Compound & Space group & experiment & Method & Remark & Volume per atom [Å3/atom] \\
\hline
tetragonal Ag$_{2}$MnGeTe$_{4}$ & I$\bar{4}$2m & - & PET-OMat-S (machine-learned potential) & not the ground state & 27 \\
ε-HFeO2 & Pmn21 & volume = 8.19 Å³/atom (diffraction) & PBEsol & doubtful & 7 \\